Simulation summary

Q: What does r2SCAN with independent particles and HSE06's gap give for ScIn3Br6 (R-3, #148) (gap: HSE06, wavelength: 589, thickness: 500)?
A: The electronic permittivity by independent particles is 4.77.

Task: estimate the r2SCAN with independent particles and HSE06's gap result for GaAlSe2 (R3m, #160) (gap: HSE06, wavelength: 589, thickness: 500).
Answer: electronic permittivity by independent particles 6.75

Task: estimate the r2SCAN with independent particles and r2SCAN's gap result for AuSiSb (R3m, #160).
Answer: electronic permittivity by independent particles 11.35 and spread of the onset of absorption between polarisations 0.04 eV

Q: What does an independent-particle absorption spectrum (r2SCAN+D4, shifted to HSE06's gap) give for W2O5Cl2 (C2/m, #12)?
A: The electronic permittivity by independent particles is 4.73, the Abbe number is 10.9, the spread of the onset of absorption between polarisations is 0.23 eV and the computed height of the onset of absorption above the band gap is 0.14 eV.

Q: What does r2SCAN with independent particles and rev-vdW-DF2's gap give for ZnSb2Br2 (R-3m)?
A: The electronic permittivity by independent particles is 9.91 and the spread of the onset of absorption between polarisations is 0.33 eV.

Q: What does r2SCAN with independent particles and HSE06's gap give for pseudobrookite magnesium dititanate?
A: The electronic permittivity by independent particles is 4.37, the Abbe number is 24.7, the spread of the onset of absorption between polarisations is 0.40 eV and the absorption coefficient at 589 nm is 0.00 per μm.

Q: What does r2SCAN with independent particles and HSE06's gap give for cesium trifluoride (CsF3) (Cmcm, #63)?
A: The electronic permittivity by independent particles is 3.12, the spread of the onset of absorption between polarisations is 0.33 eV and the absorption coefficient at 589 nm is 0.00 per μm.

Q: What does r2SCAN+rVV10 with independent particles and HSE06's gap give for rutile stannic oxide (P4_2/mnm, #136)?
A: The electronic permittivity by independent particles is 3.74, the Abbe number is 32.2, the spread of the onset of absorption between polarisations is 0.67 eV, the limiting solar efficiency of a film 500 nm thick is 0.5 % and the absorption coefficient at 589 nm is 0.00 per μm.
Experiment gives it an electronic permittivity of 4 (rutile).

Q: What does r2SCAN+rVV10 with independent particles and HSE06's gap give for Hg4SbF5 (C2, #5)?
A: The electronic permittivity by independent particles is 7.89, the spread of the onset of absorption between polarisations is 1.32 eV, the limiting solar efficiency of a film 500 nm thick is 31.6 % and the absorption coefficient at 589 nm is 21.26 per μm.

Q: What does r2SCAN+rVV10 with independent particles and r2SCAN+rVV10's gap give for β-In2Se3 (R-3m)?
A: The electronic permittivity by independent particles is 11.09 and the spread of the onset of absorption between polarisations is 0.22 eV.
Measurements on In2Se3 (phase not stated) find an electronic permittivity of 9.53.

Q: What does r2SCAN with independent particles and HSE06's gap give for TiNbSbO6 (C2, #5)?
A: The electronic permittivity by independent particles is 5.56, the Abbe number is 16.0, the spread of the onset of absorption between polarisations is 0.32 eV and the absorption coefficient at 589 nm is 0.00 per μm.

Task: estimate the r2SCAN+rVV10 with independent particles and HSE06's gap result for K3Cu3Sb2 (R-3m, #166).
Answer: electronic permittivity by independent particles 7.96, spread of the onset of absorption between polarisations 0.74 eV, limiting solar efficiency of a film 500 nm thick 25.9 % and absorption coefficient at 589 nm 6.34 per μm

Q: What does r2SCAN+rVV10 with independent particles and HSE06's gap give for Na2ZnNCl (P4/mmm, #123)?
A: The electronic permittivity by independent particles is 3.66, the spread of the onset of absorption between polarisations is 0.20 eV, the limiting solar efficiency of a film 500 nm thick is 0.6 % and the absorption coefficient at 589 nm is 0.00 per μm.

Task: estimate the r2SCAN+rVV10 with independent particles and HSE06's gap result for NaCuHfSe3 (Cmcm, #63).
Answer: electronic permittivity by independent particles 8.72, limiting solar efficiency of a film 500 nm thick 29.2 % and absorption coefficient at 589 nm 4.60 per μm

Task: estimate the r2SCAN with independent particles and HSE06's gap result for K4SeS (R-3m, #166).
Answer: electronic permittivity by independent particles 3.16, Abbe number 12.0, spread of the onset of absorption between polarisations 0.09 eV, limiting solar efficiency of a film 500 nm thick 2.6 % and absorption coefficient at 589 nm 0.00 per μm

Task: estimate the an independent-particle absorption spectrum (r2SCAN, shifted to HSE06's gap) result for wurtzite BP (P63mc).
Answer: electronic permittivity by independent particles 8.01, long-wave birefringence by independent particles 0.066, long-wave refractive index by independent particles 2.83, spread of the onset of absorption between polarisations 0.44 eV and computed height of the onset of absorption above the band gap 2.13 eV
In the lab, BP (F-43m) shows a refractive index of 2.98 (single crystal, Brewster angle at 778 nm). In the lab, BP (zinc-blende, F-43m) shows an electronic permittivity of 8.2.

Q: What does r2SCAN with independent particles and HSE06's gap give for K2CdO2 (Pbcn, #60)?
A: The electronic permittivity by independent particles is 3.29, the Abbe number is 10.9, the spread of the onset of absorption between polarisations is 0.45 eV, the limiting solar efficiency of a film 500 nm thick is 6.4 % and the absorption coefficient at 589 nm is 0.00 per μm.

Q: What does r2SCAN+rVV10 with independent particles and G0W0's gap give for HfGeTe2Se (P2_1/m, #11) (gap: G0W0, wavelength: 1064, thickness: 500)?
A: The electronic permittivity by independent particles is 12.21.

Q: What does r2SCAN+rVV10 with independent particles and HSE06's gap give for GeS (Cmc21)?
A: The electronic permittivity by independent particles is 18.86, the spread of the onset of absorption between polarisations is 0.08 eV, the limiting solar efficiency of a film 30 nm thick is 20.5 % and the absorption coefficient at 589 nm is 40.27 per μm.
Measurements on GeS (Pnma) find an electronic permittivity of 14.8 (along c).

Q: What does r2SCAN+rVV10 with independent particles and HSE06's gap give for AsSeI (P2_1/c, #14)?
A: The electronic permittivity by independent particles is 9.32, the spread of the onset of absorption between polarisations is 0.26 eV and the absorption coefficient at 589 nm is 0.00 per μm.

Task: estimate the r2SCAN with independent particles and HSE06's gap result for silver ditungstate (Ag2W2O7) (P-1, #2).
Answer: electronic permittivity by independent particles 4.82, Abbe number 20.4, spread of the onset of absorption between polarisations 0.19 eV and absorption coefficient at 589 nm 0.00 per μm

Q: What does r2SCAN with independent particles and HSE06's gap give for stannous oxide (SnO) (Pmc2_1, #26) (gap: HSE06, wavelength: 589, thickness: 500)?
A: The electronic permittivity by independent particles is 6.67.

Q: What does r2SCAN+rVV10 with independent particles and HSE06's gap give for KCuCO3 (P2_1/m, #11)?
A: The electronic permittivity by independent particles is 3.19, the Abbe number is 19.6, the spread of the onset of absorption between polarisations is 1.01 eV and the absorption coefficient at 589 nm is 0.00 per μm.

Q: What does an independent-particle absorption spectrum (r2SCAN+rVV10, shifted to HSE06's gap) give for Rb3BN2 (C2/c, #15)?
A: The electronic permittivity by independent particles is 3.44, the spread of the onset of absorption between polarisations is 0.36 eV and the computed height of the onset of absorption above the band gap is 0.97 eV.

Task: estimate the r2SCAN with independent particles and vdW-DF-cx's gap result for γ-GaSe (R3m).
Answer: electronic permittivity by independent particles 8.77 and spread of the onset of absorption between polarisations 1.16 eV
As measured, GaSe (phase not stated) has an electronic permittivity of 7.443 (high frequency).

Q: What does an independent-particle absorption spectrum (r2SCAN, shifted to HSE06's gap) give for KCuTiTe3 (C222_1, #20)?
A: The electronic permittivity by independent particles is 7.45, the long-wave birefringence by independent particles is 0.291, the long-wave refractive index by independent particles is 2.73, the spread of the onset of absorption between polarisations is 0.10 eV and the computed height of the onset of absorption above the band gap is 0.24 eV.

Q: What does r2SCAN+rVV10 with independent particles and HSE06's gap give for CsNa2Cu3As2 (R-3m, #166)?
A: The electronic permittivity by independent particles is 9.39, the spread of the onset of absorption between polarisations is 1.11 eV, the limiting solar efficiency of a film 500 nm thick is 31.3 % and the absorption coefficient at 589 nm is 30.88 per μm.

Q: What does r2SCAN+rVV10 with independent particles and HSE06's gap give for Na2AgAs (Cmcm) (gap: HSE06, wavelength: 589, thickness: 500)?
A: The electronic permittivity by independent particles is 9.84.

Q: What does r2SCAN+rVV10 with independent particles and r2SCAN+rVV10's gap give for SnAsBr (P3m1, #156)?
A: The electronic permittivity by independent particles is 8.05 and the spread of the onset of absorption between polarisations is 0.78 eV.

Q: What does r2SCAN with independent particles and HSE06's gap give for K22Si10O21 (P1)?
A: The electronic permittivity by independent particles is 3.35, the spread of the onset of absorption between polarisations is 0.65 eV, the limiting solar efficiency of a film 500 nm thick is 17.0 % and the absorption coefficient at 589 nm is 0.00 per μm.

Q: What does r2SCAN+rVV10 with independent particles and HSE06's gap give for RaTeI (Pnma, #62)?
A: The electronic permittivity by independent particles is 7.53, the spread of the onset of absorption between polarisations is 1.26 eV, the limiting solar efficiency of a film 500 nm thick is 16.1 % and the absorption coefficient at 589 nm is 25.10 per μm.

Q: What does r2SCAN with independent particles and HSE06's gap give for K4TiSiS6 (Cm, #8) (gap: HSE06, wavelength: 589, thickness: 500)?
A: The electronic permittivity by independent particles is 3.83.